First-principles data

At the r²SCAN level, Si<sub>3</sub>Ta<sub>2</sub>Zr<sub>3</sub> [P6<sub>3</sub>/mcm] shows a volumetric mass density of 8.386 g/cm3, an average nearest-neighbor distance of 2.707 Å, an a of 7.822 Å, a lattice parameter c of 5.379 Å and a mean bond length between the Ta site and its 8 nearest neighbours of 2.737 Å. According to GGA-PBE, MoNi<sub>2</sub> [I4/mmm] has a volumetric mass density of 9.468 g/cm3, an average nearest-neighbor distance of 2.526 Å, an a of 3.092 Å, a lattice parameter c of 7.829 Å and a mean bond length between the Mo site and its 10 nearest neighbours of 2.567 Å. At the GGA-PBEsol level, cubic HfO2 [Fm-3m] (at 16 GPa) shows a volumetric mass density of 11.46 g/cm3. As measured, HfO2 (fluorite, Fm-3m) at ambient pressure has a density of 10.3 g/cm³ (high-temperature phase). According to rev-vdW-DF2, Si [Cmcm] has a volumetric mass density of 2.892 g/cm3, an average nearest-neighbor distance of 2.541 Å, an a of 3.550 Å, a lattice parameter b of 3.640 Å, a lattice parameter c of 4.992 Å and a shortest distance between silicon and a neighbouring atom of 2.541 Å. In experiments on Si (phase not stated), the density is 2.33 g/cm³ (77 K). According to r²SCAN, Zr [Fm-3m] has a volumetric mass density of 6.494 g/cm3, an average nearest-neighbor distance of 3.207 Å, an a of 4.536 Å and a shortest distance between zirconium and a neighbouring atom of 3.207 Å. Experiment gives Zr (hcp, P63/mmc) a density of 6.53 g/cm³ (293 K). At the GGA-PBEsol level, Cl<sub>6</sub>CuKW [F-43m] shows a volumetric mass density of 3.915 g/cm3, an average nearest-neighbor distance of 2.553 Å, an a of 9.461 Å and a mean bond length between the Cu site and its 12 nearest neighbours of 3.345 Å. At the GGA-PBEsol level, Al<sub>4</sub>FeHgSe<sub>8</sub> [F-43m] (+1.5% biaxial strain in the (001) plane) shows a volumetric mass density of 5.379 g/cm3, an average nearest-neighbor distance of 2.504 Å, a d<sub>min</sub>(Hg–first shell) of 2.582 Å, a d<sub>max</sub> from Hg to its first coordination shell of 2.582 Å and an ε<sub>⊥</sub> (normal to the (001) plane) of -1.947 %. At the GGA-PBE level, Pb3Hf3Al2C2 [P-4m2] shows a volumetric mass density of 9.140 g/cm3, an average nearest-neighbor distance of 2.487 Å, an a of 4.265 Å, a lattice parameter c of 12.34 Å and an average distance from the Pb site to its first coordination shell of 3.133 Å. At the GGA-PBE level, ordered NbSe<sub>0.5</sub>S<sub>0.5</sub> [P-6m2] shows a volumetric mass density of 7.365 g/cm3, an average nearest-neighbor distance of 2.552 Å, an a of 3.353 Å, a lattice parameter c of 6.875 Å and a mean bond length between the Nb site and its 7 nearest neighbours of 2.678 Å. At the DFT-LDA level, MoP [P6<sub>3</sub>/mmc] shows a volumetric mass density of 7.521 g/cm3, an average nearest-neighbor distance of 2.434 Å, an a of 3.186 Å, a lattice parameter c of 6.377 Å and a mean bond length between the P site and its 6 nearest neighbours of 2.434 Å. In the lab, MoP (P-6m2) shows a density of 7.34 g/cm³. At the PBE+D3(BJ) level, HfTe<sub>2</sub> [P-3m1] shows a volumetric mass density of 8.371 g/cm3, an average nearest-neighbor distance of 2.873 Å, an a of 3.888 Å, a lattice parameter c of 6.572 Å and a mean bond length between the Te site and its 3 nearest neighbours of 2.873 Å. In the lab, HfTe2 (P-3m1) shows a = 3.951, c = 6.658 Å. At the GGA-PBE level, AgAl<sub>6</sub>Co<sub>3</sub>Ni<sub>2</sub> [P-3m1] shows a volumetric mass density of 6.196 g/cm3, an average nearest-neighbor distance of 2.474 Å, an a of 4.125 Å, a lattice parameter c of 10.26 Å and a mean bond length between the Ni site and its 8 nearest neighbours of 2.502 Å.